First-principles data

Task: estimate the SCAN result for MgAl2 (Fd-3m) (-0.75% biaxial strain in the (001) plane).
Answer: volume 18 Å3/atom

Task: estimate the DFT (PBEsol) result for PbSi2CGe2 (P3m1).
Answer: formation enthalpy 0.4 eV/atom

Q: What does EAM (force field) give for AgCu2Al3 (Fmm2)?
A: The volume is 16 Å3/atom.

Task: estimate the DFT (PBEsol) result for ordered HfSe1.75Te0.25 (Cm).
Answer: formation enthalpy -1.3 eV/atom

Task: estimate the hybrid DFT (HSE06) result for half-Heusler ScNiBi.
Answer: computed Eg 0.3 eV

Q: What does DFT (PBE) give for BaFe2HfO6 (R3)?
A: The volume is 13 Å3/atom.

Task: estimate the PW91 result for Hf2Nb2VN5 (I4/mmm) (remark: doubtful: the cells may be in different spin or electronic states, so their differences needn't come from the stated change).
Answer: N(E) within ~0.2 eV of EF 0.410 states/eV per atom

Q: What does DFT (PBE) give for Ho14Mn3As12 (R3)?
A: The formation enthalpy is -1.0 eV/atom.

Task: estimate the LAK result for Mg2Bi2O7 (C2/m).
Answer: volume 15 Å3/atom

When Ni2Ge (Pnma) is measured, the formation enthalpy is -111 kJ/mol.
Task: estimate the MACE-MPA-0 (machine-learned potential) result for dinickel germanide (Ni2Ge) (P6_3/mmc).
Answer: formation enthalpy -0.3 eV/atom

Task: estimate the DFT (PBE) result for lanthanum phosphate (LaPO4) (Cmcm).
Answer: directionally averaged hole effective mass (harmonic mean) 1.931 mₑ

Q: What does DFT (PBEsol) give for MnCoNi6 (Pmm2)?
A: The net spin moment is 1.0 μB per atom.

Q: What does PBE0@PBE give for a sheet of NbOBrI (+0.75% biaxial strain in its plane)?
A: The VBM depth below vacuum is 6.2 eV.

Task: estimate the optB88-vdW result for tantalum diselenide (TaSe2) (P6_3/mmc).
Answer: formation enthalpy -0.8 eV/atom

Q: What does PBE+D3 give for Ga3PSb2 (Imm2)?
A: The volume is 26 Å3/atom.

Task: estimate the DFT (r2SCAN) result for zinc-blende iron mononitride (F-43m) (+1.2% biaxial strain in the (001) plane).
Answer: N(E) within ~0.2 eV of EF 0.557 states/eV per atom, mean carrier speed at the Fermi energy 4.017 10⁵ m/s, strain-induced change in total energy 2.574 meV/atom and direction-averaged in-plane stress σip (positive for tension) 3.613 GPa

Q: What does DFT (PBE) give for LuScTa2O8 (P2)?
A: The lattice constant a is 4.919 Å, the cell length b is 5.776 Å, the c-axis length is 5.203 Å, the ρ is 7.979 g/cc, the mean nearest-neighbour distance is 1.976 Å and the ∠(a, c) of the conventional cell is 92.14 °.

Task: estimate the PET-OMat-S (machine-learned potential) result for Ti3Ru5RhAl3 (P4mm) (+4.5% uniaxial strain along [100]).
Answer: strain-induced change in total energy 21.46 meV/atom and longitudinal stress in uniaxial tension (+) or compression (−) 10.37 GPa

Q: What does PET-OMat-S (machine-learned potential) give for K2TlScBr6 (Fm-3m)?
A: The volume is 40 Å3/atom.

Q: What does DFT (PBE) give for MgGe2O5 (Cmcm)?
A: The electron effective mass is 0.29 mₑ.

Q: What does DFT (PBEsol) give for beta-silicon nitride (+1.5% uniaxial strain along [0001], other dimensions held)?
A: The directionally averaged hole effective mass (harmonic mean) is 0.994 mₑ and the longitudinal stress in uniaxial tension (+) or compression (−) is 7.666 GPa.

Task: estimate the hybrid DFT (HSE06) result for Zn3GeO4 (R3m).
Answer: computed Eg 1.2 eV

Task: estimate the optB88-vdW result for a two-dimensional (2D) nanosheet of Y2OSe2.
Answer: VBM depth below vacuum 4.9 eV

Experimentally, ZnV2O6 (C2) has a density of 4350 kg/m³, or 4.35 g/cm³.
Q: What does DFT (PBEsol) give for ZnV2O6 (C2)?
A: The lattice constant a is 9.773 Å, the cell length b is 3.598 Å, the c-axis length is 6.737 Å, the ρ is 3.723 g/cc, the mean nearest-neighbour distance is 1.737 Å and the ∠(a, c) of the conventional cell is 97.61 °.

Task: estimate the DFT (PBE) result for CsTlNb2O7 (P4/mmm) (on the lattice of CsBiNb2O7) (remark: doubtful).
Answer: N(E) within ~0.4 eV of EF 0.283 states/eV per atom

Task: estimate the DFT (PBE) result for ScNi5 (P6/mmm) (+2.4% biaxial strain in the (10-10) plane).
Answer: N(E) within ~0.2 eV of EF 1.032 states/eV per atom, spin polarization ratio near the Fermi energy -34.88 %, largest single-site spin moment (m_max) 0.376 μB, strain-induced change in total energy 12.81 meV/atom and direction-averaged in-plane stress σip (positive for tension) 6.460 GPa

Task: estimate the DFT (LDA) result for HfNb5N6 (R32).
Answer: N(E) within ~0.4 eV of EF 0.273 states/eV per atom

Q: What does DFT (LDA) give for ordered Ta0.25Nb0.75P (C2) (+2% uniaxial strain along [100])?
A: The computed Eg is 0.0 eV.

In experiments on GaP (F-43m), the volume is 20.24 Å³/atom (diffraction).
Q: What does rVV10 give for gallium phosphide (GaP) (P6_3/mmc)?
A: The volume is 25 Å3/atom.

Q: What does GLLB-SC give for a two-dimensional (2D) nanosheet of ordered Sn0.5Ge0.5Se (+2.4% biaxial strain in its plane)?
A: The directionally averaged hole effective mass (harmonic mean) is 0.430 mₑ.

Task: estimate the DFT (PBEsol) result for ordered Ga0.5Al0.5Sb (P-4m2).
Answer: volume 29 Å3/atom

Q: What does DFT (PBEsol) give for PtPdGe2 (P2_1/m) (+3% uniaxial strain along [010], other dimensions held)?
A: The N(E) within ~0.2 eV of EF is 0.271 states/eV per atom, the strain-induced change in total energy is 8.086 meV/atom and the longitudinal stress in uniaxial tension (+) or compression (−) is 5.515 GPa.